According to r2SCAN+rVV10, the (101) surface plane of SrPdSb (No. 62) has a WF of 2.64 eV.
At the DFT (PBE) level, LaRh2As2 (No. 129) shows an average volume per atom of 18.9 Å^3/atom.
At the r2SCAN meta-GGA level, ZrTi2Ga (No. 63) shows a formation enthalpy of -0.37 eV atom⁻¹.
At the HSE06, with the vacuum from r2SCAN+rVV10 level, the (001) surface plane of MgNiSb2F16 (No. 2) shows an ionisation potential at the HSE06 level of 12.36 eV and a HSE06 electron affinity of 9.23 eV.
As measured, V5Si3 (I4/mcm) has a volume of 13.21 Å³/atom (diffraction). According to r2SCAN meta-GGA, V5Si3 (P63/mcm) has an average volume per atom of 13.2 Å^3/atom.
At the VASP (PBEsol with hybrid band edges) level, InSe with a GaSe content of 40% and cadmium doping of 10^16.7 cm⁻³, for a growth temperature of 650 °C and an anion share of 1 (remark: in holes, at the solubility limit) shows a log₁₀ of the upper limit on doping in cm⁻³ of 16.32.
At the r2SCAN meta-GGA level, Ba2Pd6Sb (C2/m) shows a D_calc of 8.94 g/cm^3, an energy relative to the most stable decomposition products of 75 meV atom⁻¹, a cohesive energy of the solid of 4.03 eV atom⁻¹ and a Fermi-level density of states of 0.60 per eV per atom.
At the r2SCAN meta-GGA level, LaRhGe (No. 62) shows a formation enthalpy of -0.95 eV atom⁻¹.
According to RPBE against the same mixture, Nd6Cu16Al7 (No. 225) (compare: mixture) has a RPBE reaction energy for formation from the competing phases of 32 meV atom⁻¹.
According to our DFT code (r2SCAN), MoSe2 doped to 10^20.6 cm⁻³ with niobium and grown at 1100 °C with the anion chemical potential a fraction 0.8 of the way from the anion-poor to the anion-rich limit has a log₁₀ of the valence-band hole concentration in cm⁻³ of 20.60, an acceptor ionization energy of 0.0840 eV, a log₁₀ solid solubility (cm⁻³) of 21.01 and a chemical-potential supersaturation of -0.277 eV.
At the HSE06 hybrid DFT level, K2SrBr3Cl (C2) shows a computed Eg of 5.49 eV.
According to PET-MAD, harmonic (on a structure that the potential relaxed and DFT didn't), K4Y3Cu3S8 (No. 12) (element: Cu) has a frequency of the softest zone-centre optic mode with a machine-learning interatomic potential (negative when imaginary) of 26 cm-1, a highest zone-centre mode wavenumber from an ML force field neglecting LO/TO splitting of 389 cm-1, a lowest phonon frequency at cell-doubling wavevectors from a machine-learning potential (negative if imaginary) of 12 cm-1, an imaginary soft-mode frequency from an ML potential (most negative value, 0 if none) of 0 cm-1, an upper limit of the phonon spectrum predicted by an ML potential of 395 cm-1 and a MLIP-predicted mean phonon wavenumber of 173 cm-1.